First-principles data

As measured, BaSnO3 (Pm-3m) has a transverse speed of sound of 3.81 km/s (at 95% of the theoretical density, at room temperature, by ultrasonic pulse-echo, on a sintered polycrystal). As measured, BaSnO3 (Pm-3m) at ambient pressure has a Debye temperature of 522 K (ceramic, from elastic constants, 95% dense, ultrasonic pulse-echo). As measured, BaSnO3 (cubic, Pm-3m) has a longitudinal speed of sound of 6150 m/s (single crystal, 298 K, flux-grown). rigid-ion Morse (force field) gives barium stannate (Pm-3m) (at a pressure of 12 GPa) a longitudinal speed of sound in a polycrystal of 6.819 km/s, a transverse speed of sound in a polycrystal of 3.802 km/s and an elastic Debye temperature of 534.1 K. SevenNet-0+D3(BJ) (machine-learned potential) predicts that Pb2AlTaO6 (Fm-3m) has a longitudinal speed of sound in a polycrystal of 5.545 km/s, a transverse speed of sound in a polycrystal of 2.972 km/s and an elastic Debye temperature of 429.4 K. PET-OMat-S (machine-learned potential) gives palladium(II) bromide (Pa-3) a longitudinal speed of sound in a polycrystal of 3.272 km/s, a transverse speed of sound in a polycrystal of 0.997 km/s and an elastic Debye temperature of 118.4 K. DFT-PBEsol predicts that SnAu (R-3m) has a longitudinal speed of sound in a polycrystal of 2.791 km/s, a transverse speed of sound in a polycrystal of 1.156 km/s and an elastic Debye temperature of 138.4 K. DFT-PBEsol gives Nb3Cr (Immm) a longitudinal speed of sound in a polycrystal of 5.138 km/s, a transverse speed of sound in a polycrystal of 1.642 km/s and an elastic Debye temperature of 221.0 K. PET-OMAD-S (machine-learned potential) predicts that AlYCu2 (Fm-3m) has a longitudinal speed of sound in a polycrystal of 4.429 km/s, a transverse speed of sound in a polycrystal of 1.798 km/s and an elastic Debye temperature of 239.5 K. DFT-PBEsol gives Si4AsN3O2 (Cc) (ordered, space group P1, 31% unlike pairs) a longitudinal speed of sound in a polycrystal of 8.014 km/s, a transverse speed of sound in a polycrystal of 4.762 km/s and an elastic Debye temperature of 662.5 K. SevenNet-l3i5 (machine-learned potential) predicts that CeIr3B (Pm-3m) has a longitudinal speed of sound in a polycrystal of 4.014 km/s, a transverse speed of sound in a polycrystal of 1.564 km/s and an elastic Debye temperature of 210.8 K. DFT-r2SCAN gives Fe14AlPb (Cmmm) a longitudinal speed of sound in a polycrystal of 5.089 km/s, a transverse speed of sound in a polycrystal of 2.456 km/s and an elastic Debye temperature of 352.6 K. DFT-PBEsol gives Ru4Co2PdNi (Amm2) a longitudinal speed of sound in a polycrystal of 6.137 km/s, a transverse speed of sound in a polycrystal of 3.221 km/s and an elastic Debye temperature of 463.3 K. PET-OMat-S (machine-learned potential) predicts that Pd3Se4 (Fd-3m) has a longitudinal speed of sound in a polycrystal of 3.939 km/s, a transverse speed of sound in a polycrystal of 1.640 km/s and an elastic Debye temperature of 199.0 K. In experiments on Eu (Im-3m), the longitudinal speed of sound is 1.931 km/s (293 K), the transverse speed of sound is 1.237 km/s (293 K) and the Debye temperature is 118 K (low-temperature limit). DFT-r2SCAN predicts that europium (P6_3/mmc) has a longitudinal speed of sound in a polycrystal of 2.286 km/s, a transverse speed of sound in a polycrystal of 1.339 km/s and an elastic Debye temperature of 127.1 K. PET-OMat-S (machine-learned potential) predicts that Li2Ti3VO8 (P4_332) (remark: not the ground state) has a longitudinal speed of sound in a polycrystal of 7.374 km/s, a transverse speed of sound in a polycrystal of 4.093 km/s and an elastic Debye temperature of 612.9 K. DFT-PBEsol gives gadolinium dicarbide (C2/c) a longitudinal speed of sound in a polycrystal of 4.766 km/s, a transverse speed of sound in a polycrystal of 2.563 km/s and an elastic Debye temperature of 353.1 K. DFT-HSE06 gives Cr2Pd2AgAu3 (Fmmm) a longitudinal speed of sound in a polycrystal of 3.806 km/s, a transverse speed of sound in a polycrystal of 1.857 km/s and an elastic Debye temperature of 244.4 K. MACE-MPA-0 (machine-learned potential) predicts that Lu4P3Bi (Pm-3m) has a longitudinal speed of sound in a polycrystal of 4.211 km/s, a transverse speed of sound in a polycrystal of 2.517 km/s and an elastic Debye temperature of 291.3 K.